Computed values

compound  symmetry  case  functional  remark  computed E_g [eV]  experiment
w-BN  -  -  GGA-PBEsol  -  4.96  BN (hexagonal, P63/mmc): band gap 6.0 eV
CdMgGe2P4  I-4, tetragonal  -  HSE06+D3(BJ)  -  2.17  -
TaVC2  R-3m, rhombohedral  (10-10) facet, t_film = 4.4 Å  DFT-LDA  -  0.00  -
orthorhombic V2O5  Pmmn, orthorhombic  -  DFT-LDA  doubtful: it relaxed to a cell whose proportions differ from the given one's by over 8%  1.29  optical gap 2.3 eV (orthorhombic layered (Pmmn), single crystal, 300 K, transmission EELS)
Zn2Hg2S2TeSe  Pm  -  GGA-PBE  -  0.00  -
Al6As4BiSb  C222, orthorhombic  -  HSEsol  -  1.48  -
Si2GeSn  R3m  (11-20) surface, 10.2 Å film, hydrogen-capped  r²SCAN  -  1.15  -
chalcopyrite InCuS2  -  -  HSE03  -  1.03  band gap 1.55 eV (bulk)